| Formula | Symmetry | System | Method | Result | observed |
|---|---|---|---|---|---|
| monoclinic ordered MoS₁.₅Te₀.₅ | Cm | sheet, 1-layer-thick film | LDA | calculated band gap 1.42 eV | - |
| tetragonal Ag₂CoSn | P4/nmm | (1 0 0) slab, thickness t = 8.2 Å | PBEsol | density of states within about 0.2 eV of the Fermi level 0.882 states/eV per atom | - |
| FeB-type HfSi | Pnma | (001) surface, 13.0 Å film | r2SCAN | density of states within about 0.2 eV of the Fermi level 0.565 states/eV per atom | - |
| t-ZrO₂ | - | (1 0 0) slab, thickness t = 9.0 Å | PBE | ionization potential 5.08 eV | - |
| monoclinic RbK₅F₆ | C2/m | - | PET-MAD-S 1.6+D3(BJ) (machine-learned potential) | energy of formation -3.00 eV per atom | - |
| monoclinic Al₂Cu | P2/m | (0 0 1) slab, thickness t = 19.7 Å | PBEsol | work function 4.34 eV | - |
| tetragonal ordered InAs₀.₆Sb₀.₄ | I4̄m2 | (1 0 0) slab, thickness t = 8.9 Å | PET-OMAD-S (machine-learned potential) | surface energy 0.46 J/m² | - |
| rhombohedral CaCN₂ | R3̄m | neutral calcium-site vacancy (V_Ca), periodic cell with 32 atoms | PBE | mean outward shift of the defect site's first shell of neighbours 0.257 Å; largest shift of a host atom 0.265 Å | - |
| hexagonal WMoS₂Se₂ | P6̄m2 | neutral sulfur self-interstitial (Sᵢ), periodic cell with 24 atoms | HSE06@PBE | calculated widest gap near the Fermi level 0.875 eV; calculated gap between filled and empty levels 0.875 eV | WMoS2Se2 (alloy, P63/mmc): optical gap 1.74 eV (nanostructure, UV-Vis absorbance) |
| hexagonal Ca₃Ag₃As₂P | P6̄2m | - | LDA | calculated band gap 0.00 eV | - |
| rhombohedral ordered CdS₀.₅Se₀.₅ | R3̄m | (112̄0) slab, thickness t = 7.9 Å | PBE | calculated smallest direct gap 0.265 eV | - |
| 4H-Ag | P63/mmc | (0001) surface, 7.0 Å film | PW91 | work function 4.54 eV | Ag (Fm-3m): work function 4.52 eV |